Simulation summary

dilithium cuprate [C2/m] by optPBE-vdW → largest local spin magnetic moment μ_spin 0.546 Bohr magnetons; vs expt.: Li2CuO2 (orthorhombic Immm): ordered moment 0.96 μB (for Cu, powder neutron diffraction)